Computed values

DFT (r2SCAN) run on Hf₃Sn₂Zr (P4̄m2), -1% (001) biaxial strain finished: lattice constant a = 4.103 Å, lattice constant c = 7.913 Å, density = 10.77 g/cm³, mean distance to the nearest neighbour = 2.911 Å, shortest distance from Zr to its first shell of neighbours = 2.901 Å, longest distance from Zr to its first shell of neighbours = 3.015 Å
DFT-PBEsol run on CGe₂Si₂Sn (I4̄m2) finished: lattice constant a = 3.692 Å, lattice constant c = 16.60 Å, density = 4.876 g/cm³, mean distance to the nearest neighbour = 2.242 Å
DFT (r2SCAN) run on wurtzite OZn finished: lattice constant a = 3.239 Å, lattice constant c = 5.231 Å, density = 5.689 g/cm³, mean distance to the nearest neighbour = 1.975 Å, shortest distance from Zn to its first shell of neighbours = 1.975 Å, longest distance from Zn to its first shell of neighbours = 1.980 Å; vs observed: a = 3.24, c = 5.2 Å (wurtzite), density = 5.606 g/cm³ (bulk)
DFT (r2SCAN) run on AlAsInSb (Pmm2) finished: lattice constant a = 4.318 Å, lattice constant b = 4.339 Å, lattice constant c = 12.22 Å, density = 4.910 g/cm³, mean distance to the nearest neighbour = 2.619 Å, shortest distance from As to its first shell of neighbours = 2.512 Å
r2SCAN+D3(BJ) run on Hf2ZrSe2Te4 (P3m1), +1.6% uniaxial strain along [11-20] finished: lattice constant a = 3.913 Å, lattice constant c = 19.71 Å, density = 7.030 g/cm³, mean distance to the nearest neighbour = 2.791 Å, shortest distance from Te to its first shell of neighbours = 2.865 Å, longest distance from Te to its first shell of neighbours = 2.923 Å
DFT (r2SCAN) run on HfAu2Zn (Fm-3m) finished: lattice constant a = 6.538 Å, density = 15.16 g/cm³, mean distance to the nearest neighbour = 2.831 Å
DFT (r2SCAN) run on K2Tl3InBr6 (C2) finished: lattice constant a = 8.132 Å, lattice constant b = 14.17 Å, lattice constant c = 8.133 Å, density = 4.834 g/cm³, mean distance to the nearest neighbour = 3.301 Å, β of the conventional cell = 109.5 °
hybrid DFT (HSE06) run on Ga₆InP₄Sb₃ (Cm) finished: lattice constant a = 13.68 Å, lattice constant b = 4.095 Å, lattice constant c = 12.27 Å, density = 4.963 g/cm³, mean distance to the nearest neighbour = 2.442 Å, β of the conventional cell = 95.54 °
hybrid DFT (HSE06) run on HfMg₂N₄Ti (P2/m), uniaxial [001] strain of +1% finished: lattice constant a = 5.347 Å, lattice constant b = 3.084 Å, lattice constant c = 5.396 Å, density = 6.566 g/cm³, mean distance to the nearest neighbour = 2.147 Å, shortest distance from Mg to its first shell of neighbours = 2.211 Å
DFT (r2SCAN) run on Ga3PAsSb (Imm2) finished: lattice constant a = 4.068 Å, lattice constant b = 4.069 Å, lattice constant c = 17.23 Å, density = 5.085 g/cm³, mean distance to the nearest neighbour = 2.462 Å
DFT (r2SCAN) run on PNO (I212121), -1% biaxial strain in the (010) plane finished: lattice constant a = 4.396 Å, lattice constant b = 4.772 Å, lattice constant c = 6.945 Å, density = 2.780 g/cm³, mean distance to the nearest neighbour = 1.568 Å, shortest distance from N to its first shell of neighbours = 1.558 Å
DFT-PBEsol run on BGaNP (P3m1), -1.2% (0001) biaxial strain finished: lattice constant a = 3.140 Å, lattice constant c = 5.365 Å, density = 4.548 g/cm³, mean distance to the nearest neighbour = 1.764 Å, shortest distance from N to its first shell of neighbours = 1.575 Å, longest distance from N to its first shell of neighbours = 1.575 Å
DFT (r2SCAN) run on ScPdNi4 (F-43m) finished: lattice constant a = 6.706 Å, density = 8.505 g/cm³, mean distance to the nearest neighbour = 2.501 Å, shortest distance from Pd to its first shell of neighbours = 2.779 Å, longest distance from Pd to its first shell of neighbours = 2.904 Å
DFT (r2SCAN) run on Cl₃HRb₄ (Cmmm), at p = 4 GPa finished: lattice constant a = 8.694 Å, lattice constant b = 12.27 Å, lattice constant c = 4.337 Å, density = 3.224 g/cm³, mean distance to the nearest neighbour = 3.001 Å, shortest distance from H to its first shell of neighbours = 2.921 Å
DFT (r2SCAN) run on Zn4S2SeTe (Pm) finished: lattice constant a = 6.537 Å, lattice constant b = 3.987 Å, lattice constant c = 6.892 Å, density = 4.919 g/cm³, mean distance to the nearest neighbour = 2.390 Å, β of the conventional cell = 90.06 °
DFT (r2SCAN) run on Föppl-structure LiO finished: lattice constant a = 3.112 Å, lattice constant c = 7.595 Å, density = 2.392 g/cm³, mean distance to the nearest neighbour = 1.783 Å, shortest distance from O to its first shell of neighbours = 1.528 Å, longest distance from O to its first shell of neighbours = 1.528 Å; vs observed: a = 3.183, c = 7.726 Å (diffraction), density = 2.31 g/cm³ (hexagonal, 298 K)
DFT (r2SCAN) run on LaO₃Y (P2₁/m) finished: lattice constant a = 5.818 Å, lattice constant b = 3.965 Å, lattice constant c = 8.256 Å, density = 4.897 g/cm³, mean distance to the nearest neighbour = 2.213 Å, β of the conventional cell = 100.8 °
DFT (r2SCAN) run on Ge3SiO8 (Cmmm) finished: lattice constant a = 6.144 Å, lattice constant b = 6.165 Å, lattice constant c = 5.645 Å, density = 5.808 g/cm³, mean distance to the nearest neighbour = 1.826 Å
DFT-PBEsol run on Al₂BaO₄ (C2) finished: lattice constant a = 8.984 Å, lattice constant b = 5.189 Å, lattice constant c = 8.871 Å, density = 4.101 g/cm³, mean distance to the nearest neighbour = 1.899 Å, β of the conventional cell = 90.60 °; vs observed: Al2BaO4 (P63): density = 3.99 g/cm³
DFT (r2SCAN) run on BCuHg₂S₄ (I4̄) finished: lattice constant a = 5.499 Å, lattice constant c = 10.19 Å, density = 6.506 g/cm³, mean distance to the nearest neighbour = 2.147 Å
r2SCAN+rVV10 run on Hf₃SSe₉Zr₂ (P3m1) finished: lattice constant a = 3.754 Å, lattice constant c = 30.84 Å, density = 6.446 g/cm³, mean distance to the nearest neighbour = 2.661 Å
DFT (r2SCAN) run on Mo₂PtTi₃ (P4/mmm), at p = 2 GPa finished: lattice constant a = 3.165 Å, lattice constant c = 9.281 Å, density = 9.479 g/cm³, mean distance to the nearest neighbour = 2.707 Å, shortest distance from Ti to its first shell of neighbours = 2.693 Å, longest distance from Ti to its first shell of neighbours = 3.165 Å
hybrid DFT (HSE06) run on Mg₃N₄SnSr (Cm), +0.75% (001) biaxial strain finished: lattice constant a = 12.16 Å, lattice constant b = 3.470 Å, lattice constant c = 8.529 Å, density = 4.366 g/cm³, mean distance to the nearest neighbour = 2.122 Å, shortest distance from Sr to its first shell of neighbours = 2.730 Å
DFT (r2SCAN) run on Cu₅Rh (P4/mmm) finished: lattice constant a = 2.597 Å, lattice constant c = 10.60 Å, density = 9.772 g/cm³, mean distance to the nearest neighbour = 2.526 Å
DFT (r2SCAN) run on Br₆InNaSr₂ (R3) finished: lattice constant a = 7.835 Å, lattice constant c = 20.68 Å, density = 3.590 g/cm³, mean distance to the nearest neighbour = 3.039 Å, mean distance from Br to its 4 nearest neighbours = 3.116 Å
DFT (r2SCAN) run on FeGaNbNi (I4̄m2) finished: lattice constant a = 4.211 Å, lattice constant c = 5.952 Å, density = 8.722 g/cm³, mean distance to the nearest neighbour = 2.578 Å, mean distance from Ga to its 8 nearest neighbours = 2.578 Å
DFT (r2SCAN) run on AcCuOTe (P4/nmm) finished: lattice constant a = 4.291 Å, lattice constant c = 9.487 Å, density = 8.255 g/cm³, mean distance to the nearest neighbour = 2.571 Å
DFT (r2SCAN) run on cubic perovskite BaNbO3 (Pm-3m) finished: lattice constant a = 4.099 Å, density = 6.707 g/cm³, mean distance to the nearest neighbour = 2.219 Å, shortest distance from O to its first shell of neighbours = 2.050 Å, longest distance from O to its first shell of neighbours = 2.050 Å; vs observed: a = 4.093 Å (perovskite, second of two samples, powder diffraction)
hybrid DFT (HSE06) run on Pb₄SSe₂Te (R3m), at p = 2 GPa finished: lattice constant a = 4.333 Å, lattice constant c = 42.46 Å, density = 8.272 g/cm³, mean distance to the nearest neighbour = 3.037 Å, shortest distance from S to its first shell of neighbours = 2.974 Å, longest distance from S to its first shell of neighbours = 2.979 Å
DFT (r2SCAN) run on Rb2Sb2STe2Se (P1) finished: lattice constant a = 6.780 Å, lattice constant b = 7.012 Å, lattice constant c = 7.390 Å, density = 4.084 g/cm³, mean distance to the nearest neighbour = 2.817 Å
hybrid DFT (HSE06) run on Mg₃O₅Zn₂ (C2/m), -0.75% (010) biaxial strain finished: lattice constant a = 9.854 Å, lattice constant b = 3.007 Å, lattice constant c = 7.270 Å, density = 5.026 g/cm³, mean distance to the nearest neighbour = 2.092 Å, shortest distance from Mg to its first shell of neighbours = 2.080 Å
hybrid DFT (HSE06) run on AsLi₂S₄Tl (I4̄2m) finished: lattice constant a = 6.616 Å, lattice constant c = 8.362 Å, density = 3.824 g/cm³, mean distance to the nearest neighbour = 2.389 Å